First-principles data

revPBE+D3 gives NaCl-type YbS a bulk modulus B of 69 GPa. In the lab, it shows a bulk modulus of 74 GPa. RPBE predicts that cubic RbBH4 (space group F-43m) has a unit-cell parameter a of 7.303 angstrom. BLYP predicts that inverse spinel CuFe2O4 (space group Imma) has a cell volume per atom of 11.1 Å3/atom. r2SCAN meta-GGA gives Zr2Ag (space group I4/mmm) a cell volume per atom of 21.3 Å3/atom. Experiment gives Zr2Ag (I4/mmm) a volume of 21.08 Å³/atom (diffraction).